First-principles data

r²SCAN run on Ca8Nb7O21(PO5)(O2)3 [P1], no spin finished: calculated band gap = 3.3 eV
r²SCAN run on B2 MnZn [Pm-3m, No. 221] finished: calculated band gap = 0.0 eV
HSE06 run on CuPO3 [R-3] finished: calculated band gap = 3.6 eV
r²SCAN run on LiInSi2O6 [C2/c] finished: calculated band gap = 4.6 eV
r²SCAN run on Au3AsS4 [I-42m, No. 121] finished: calculated band gap = 0.0 eV
DD-r²SCANH with spin-orbit coupling run on Rb3YO3 [C2/m, No. 12] finished: calculated band gap = 5.2 eV
r²SCAN run on Co2NbGa [Fm-3m, No. 225] finished: calculated band gap = 0.0 eV
r²SCAN run on Ba2Cu2Cd2S5 [C2/m, No. 12] finished: calculated band gap = 1.5 eV; vs expt.: band gap 2.21 eV (UV-vis diffuse reflectance)
HSE06 run on BiSb2 [P-3m1, No. 164] finished: calculated band gap = 0.0 eV
HSE06 run on Ca3Al3SbSi2O14 [P321, No. 150] finished: calculated band gap = 6.0 eV
an optimally tuned hybrid with spin-orbit coupling run on tetragonal strontium hafnate [I4/mcm, No. 140] finished: calculated band gap = 6.5 eV; vs expt.: SrHfO3 (cubic perovskite, Pm-3m): band gap 6.1 eV
HSE06 run on KMoN2 [I-42d, No. 122] finished: calculated band gap = 0.0 eV
HSE06 run on Ga2AlP3 [I-4m2, No. 119] finished: calculated band gap = 2.3 eV
HSE06 run on Ag24ReP23S24 [Cm] finished: calculated band gap = 0.8 eV
HSE06 run on AgCuCdSiS4 [I-4, No. 82] finished: calculated band gap = 2.1 eV
r²SCAN run on Ta7Nb8C16Sb [P-1], no spin finished: calculated band gap = 0.0 eV
HSE06 run on InGa3Se4 [Pm, No. 6] finished: calculated band gap = 1.7 eV
r²SCAN run on BaS4O13 [C2/c] finished: calculated band gap = 5.7 eV
HSE06 run on Nd2O2(O2) [C2/m] (remark: 4f levels left out) finished: calculated band gap = 5.2 eV
r²SCANh run on PbY16Zn7S32 [P-43m, No. 215] finished: calculated band gap = 1.9 eV
HSE06 run on Li2BaS2 [I4/mmm, No. 139] finished: calculated band gap = 2.9 eV
HSE06 run on NiTa2O6 [P42/mnm] finished: calculated band gap = 4.4 eV
HSE06 run on Cu2GeTeS2 [Imm2] finished: calculated band gap = 1.1 eV
HSE06 run on Ag2In2SeS3 [C2, No. 5] finished: calculated band gap = 1.3 eV
r²SCAN run on TaPt12Sn3 [P4/mmm, No. 123] finished: calculated band gap = 0.0 eV
r²SCAN run on Li5ScO4 [P2/m, No. 10] finished: calculated band gap = 4.5 eV
HSE06 run on P2Te2O9 [Cc, No. 9] finished: calculated band gap = 5.0 eV; vs expt.: band gap 4.3 eV
HSE06 run on AgSc7B24O48 [P1, No. 1] finished: calculated band gap = 1.5 eV
HSE06 run on Bi4Zr3O12 [Ccc2, No. 37] finished: calculated band gap = 4.0 eV
r²SCAN+rVV10 run on Zn2BeO3 [Cmc2_1, No. 36] finished: calculated band gap = 2.6 eV
HSE06 run on Bi4Se3S3 [Pmc21] finished: calculated band gap = 1.7 eV
HSE06 run on Ag2B2SeS3 [C2, No. 5] finished: calculated band gap = 2.8 eV